{"formula": "Ti₂DyLiO₆", "sg": "R3, no. 146", "xc": "r²SCAN", "density [g/cm³]": 5.51, "energy above competing phases [meV/atom]": 70}
{"formula": "AuLa₂", "sg": "Cmc2₁, no. 36", "xc": "PBEsol", "logarithmic mean energy of the phonons that couple [meV]": 7.3, "London penetration depth without defects [nm]": 88, "coherence length without defects [nm]": 168, "spread of the superconducting gap over the Fermi surface [%]": 24, "product of λ and the phonons' mean square energy [meV²]": 48}
{"formula": "Li2Pd2Sn", "sg": "R-3m", "xc": "PBE", "volume [Å³ per atom]": 16.0}
{"formula": "Lu2WO3F6", "sg": "P3c1", "xc": "HSE06", "theoretical band gap [eV]": 5.78}
{"formula": "BaAgGa", "sg": "P-6m2", "xc": "r2SCAN+rVV10", "theoretical band gap [eV]": 0.00}
{"formula": "BiOF", "sg": "Pbcm, no. 57", "xc": "r²SCAN", "highest vibration at Γ, without the longitudinal shift [cm⁻¹]": 573}
{"formula": "Zr₅Sb₃", "sg": "P6₃/mcm, no. 193", "observed": "band gap 0 eV (a metal, no gap)", "xc": "r²SCAN", "theoretical band gap [eV]": 0.00}
{"formula": "VCaNaO₄", "sg": "Cmcm, no. 63", "xc": "r²SCAN", "density [g/cm³]": 3.05, "energy above competing phases [meV/atom]": 13, "cohesive energy [eV/atom]": 5.59}
{"formula": "alpha-HfNBr", "xc": "r2SCAN, of the electrons alone", "birefringence": 0.476, "refractive index": 2.217}
{"formula": "PtThP", "sg": "P6̄m2, no. 187", "xc": "r²SCAN", "net magnetic moment [μB per atom]": 0.00}
{"formula": "Cu₄KP₂", "sg": "R3̄m, no. 166", "case": "wavelength: 633, thickness: 10", "xc": "PBE, from the optical spectrum", "plasma energy of the free electrons [eV]": 3.93}
{"formula": "VSbO₄", "sg": "Pmn2₁, no. 31", "xc": "r²SCAN", "net magnetic moment [μB per atom]": 0.00}
{"formula": "LuLiGe", "sg": "P6̄2m, no. 189", "xc": "r²SCAN", "net magnetic moment [μB per atom]": 0.00}
{"formula": "Ca₄GeO₆", "sg": "R3̄c, no. 167", "xc": "r²SCAN", "volume [Å³ per atom]": 12.4}
{"formula": "TcAgO₄", "sg": "I4₁/amd, no. 141", "xc": "HSE06", "theoretical band gap [eV]": 3.13}
{"formula": "Pt₂Be₃Se₅", "sg": "I4̄m2, no. 119", "xc": "r²SCAN", "formation energy [eV per atom]": -0.70}
{"formula": "Mo2IrB2", "sg": "Immm", "xc": "r2SCAN with the coupling to phonons", "Sommerfeld coefficient γ in r2SCAN [mJ/(mol K²)]": 8.47}
{"formula": "ZnCaPCl", "sg": "P6₃mc, no. 186", "xc": "r2SCAN+rVV10", "density [g/cm³]": 3.21, "energy above competing phases [meV/atom]": 106, "cohesive energy [eV/atom]": 3.66}
{"formula": "ThCr2Si2-type Co₂ScSi₂", "xc": "r2SCAN, for the best-conducting or the mean polarisation", "remark": "above a zero of ε1 at 1.97 eV that is too damped to count", "energy of the lowest plasmon for the best-conducting or the mean polarisation [eV]": 19.14}
{"formula": "SrIrSn2", "sg": "Cmcm", "xc": "r²SCAN", "resistivity at 300 K [μΩ cm]": 24.9}
{"formula": "Li2CdSb", "sg": "Fm-3m", "xc": "r²SCAN", "net magnetic moment [μB per atom]": 0.00}
{"formula": "InMg₂", "sg": "I4/mmm, no. 139", "case": "wavelength: 633, thickness: 10", "xc": "PBEsol, for the best-conducting or the mean polarisation", "energy of the lowest plasmon for the best-conducting or the mean polarisation [eV]": 11.05}
{"formula": "half-Heusler PdYSb", "xc": "HSE06 with spin-orbit coupling", "overall share of the conduction edge's spins on one axis in HSE06 [%]": 33, "excess of the least direct gap over the band gap with spin-orbit coupling in HSE06 [eV]": 0.79, "valley splitting of the valence edge in HSE06 [meV]": 0.000, "margin of the split-off energy over the gap with the coupling in HSE06 [eV]": 0.02}
{"formula": "InNi₃As", "sg": "Pbcm, no. 57", "xc": "PBEsol, at 300 K with vibrations", "volume at 300 K with vibrations by PBEsol [Å³ per atom]": 13.68}